Q: What does r2SCANh give for GdAgOSe [P4/nmm]?
A: The highest spin magnetic moment among all atomic sites is 6.782 Bohr magnetons.

Task: estimate the PET-OMat-S (machine-learned potential) result for SrCuO6I [P-31c] (-2% isotropic strain within the (0001) plane).
Answer: ΔE vs. the undeformed cell 7.448 meV per atom and mean in-plane stress (negative in compression) -4.326 GPa

Q: What does HSE06 give for Y3Hg2Al7 [R-3m] (remark: doubtful: it includes the strain energy of another functional's geometry)?
A: The enthalpy of formation is -0.44 eV/atom.

Q: What does r2SCAN+D3(BJ) give for TaPtSe3Te [Cm]?
A: The a-axis lattice constant is 14.00 Å, the unit-cell edge length b is 3.641 Å, the lattice constant c is 6.157 Å, the density ρ is 8.705 g/cc, the mean nearest-neighbour distance is 2.543 Å and the β (conventional cell) is 115.8 deg.

Q: What does r2SCAN+rVV10 give for C4H8N2O2Se [P-1] (-3% uniaxial strain along [010]) (remark: doubtful)?
A: The electron effective mass is 3.79 m0.

Q: What does GGA-PBEsol give for Al2Te3 [I41md] (ε = +3.6% along [110], all other strain components zero)?
A: The calculated bandgap energy is 1.58 eV.
Experimentally, unstrained Al2Te3 (phase not stated) has a band gap of 2.4 eV.

Q: What does rSCAN give for Al3In2N5 [Immm] (remark: doubtful)?
A: The electron effective mass is 0.23 m0.

Q: What does HSE06 give for MgHg2ZnSe4 [Aem2]?
A: The calculated bandgap energy is 1.30 eV.

Q: What does GGA-PBEsol give for BiAlO3 [P21/m]?
A: The volume per atom is 13.0 Å3/atom.

Q: What does HSE06+D3(BJ) give for CS2 [Pa-3]?
A: The calculated bandgap energy is 4.13 eV.

Q: What does HSE03 give for TaPtS4 [P2/m] (under an applied pressure of 1 GPa)?
A: The electronic density of states near the Fermi level (within about 0.2 eV) is 0.465 states/eV per atom.

Task: estimate the GGA-PBEsol result for BaCu2SiSe4 [I222] (-0.8% [100] uniaxial strain).
Answer: volume per atom 24.2 Å3/atom

Task: estimate the evGW@r2SCAN result for Mg2CdZnS4 [P3m1].
Answer: calculated smallest valence-to-conduction band gap at the same k-point 3.695 eV

Task: estimate the r2SCAN+D3(BJ) result for Sr3Bi2Se4Te2 [R-3m] (at the lattice parameters of Sr3Bi2S4Te2).
Answer: bulk modulus B 57 GPa

Task: estimate the HSE06 result for Ba6Au3Sb2As [C2/c].
Answer: volume per atom 34.1 Å3/atom

Q: What does GGA-PBEsol give for Mo4Mn5CrCo2 [C2/m]?
A: The frequency of the lowest Γ-point optical mode (negative values denote imaginary frequencies) is 82.87 cm^-1.

Task: estimate the HSE06 result for FePd4Ni4 [C2/m].
Answer: net spin moment 0.91 μB per atom

Task: estimate the r²SCAN result for Cs2KHfOF5 [I4mm].
Answer: enthalpy of formation -3.45 eV/atom

Task: estimate the GGA-PBEsol result for TaAg8 [I4/mmm] (-1.6% isotropic strain within the (001) plane).
Answer: relative change in the (001) interplanar spacing 2.553 %

Task: estimate the HSE06 result for Co3Al2B2 [Cmmm].
Answer: calculated bandgap energy 0.00 eV

Task: estimate the GGA-PBEsol result for Mo4AlGeC2 [P-6m2] (-2.4% isotropic strain within the (10-10) plane).
Answer: electronic density of states near the Fermi level (within about 0.2 eV) 0.541 states/eV per atom, ΔE vs. the undeformed cell 19.35 meV per atom and mean in-plane stress (negative in compression) -10.13 GPa

Task: estimate the HSE06 result for FeMoSe4Cl [P4/nmm] (remark: doubtful: it includes the strain energy of another functional's geometry).
Answer: enthalpy of formation -0.16 eV/atom

Q: What does PET-OMat-S (machine-learned potential) give for Sc3IrCuNiAl3 [P-62m]?
A: The bulk modulus B is 105 GPa.

Task: estimate the AK13 result for Cu2SiSe3 [Cc].
Answer: calculated smallest valence-to-conduction band gap at the same k-point 0.887 eV

Task: estimate the PET-OMat-S (machine-learned potential) result for Sr5CaCd4 [P4/mmm].
Answer: elastic modulus C44 15.66 GPa, ν (Hill average) 0.224, longitudinal sound speed in the polycrystalline material 2.995 km/s, S-wave velocity of the polycrystalline material 1.787 km/s and Debye temperature from elastic constants 177.2 K

Q: What does HSE06 give for TiZrBi [P4/nmm]?
A: The electronic density of states near the Fermi level (within about 0.2 eV) is 0.860 states/eV per atom.

Task: estimate the HSE06+BSE result for MgCdSe2 [Amm2] (+1% biaxial strain in the (100) plane, other dimensions held).
Answer: median of the optical transition energies 5.109 eV

Q: What does r2SCAN+D3(BJ) give for MgNSe3 [R-3]?
A: The electronic density of states near the Fermi level (within about 0.2 eV) is 0.150 states/eV per atom.

Q: What does SevenNet-0 (machine-learned potential) give for VCu8 [I4/mmm] (+4.5% [001] uniaxial strain) (remark: not the ground state)?
A: The ΔE vs. the undeformed cell is 5.129 meV per atom and the axial stress under uniaxial loading (tensile positive) is 3.163 GPa.

Task: estimate the HSE06 result for NaCaIrH6 [P4/nmm] (+1.6% equibiaxial strain in (001), other strain components zero).
Answer: mean nearest-neighbour distance 1.872 Å, minimum first-shell coordination distance d_min of Ca 2.533 Å and longest Ca–neighbour distance in the first coordination sphere 2.613 Å

Task: estimate the rev-vdW-DF2 result for AuNCO [Pm] (remark: without LO-TO splitting).
Answer: highest optical phonon frequency at Γ 2114 cm^-1

Q: What does GGA-PBEsol give for MnGa4 [Im-3m] (remark: not the ground state)?
A: The electronic density of states near the Fermi level (within about 0.2 eV) is 0.445 states/eV per atom, the spin polarisation near the Fermi level is 45.06 % and the highest spin magnetic moment among all atomic sites is 0.576 Bohr magnetons.
Measurements on it find an ordered moment of 0.8 μB (cubic PtHg4 type, for Mn, 1.5 K, neutron powder diffraction).